{"compound": "ordered Sc₀.₄In₀.₄Al₀.₂N", "space_group": "Cm", "method": "MS2", "calculated smallest direct gap [eV]": 2.270}
{"compound": "ordered W₀.₅Mo₀.₅Se₂", "space_group": "Pmma", "method": "LDA", "calculated band gap [eV]": 0.83, "experimental value": "W0.5Mo0.5Se2 (monolayer, P63/mmc): optical gap = 1.63 eV (monolayer, 12 K, photoluminescence)"}
{"compound": "TiTaO₄", "space_group": "P-4m2", "system": "at 8 GPa", "method": "PBEsol", "volume [Å³ per atom]": 9.7}
{"compound": "Zn₃S₂Se", "space_group": "P6₃mc", "method": "PBEsol+D3(BJ)", "formation energy [eV per atom]": -0.77}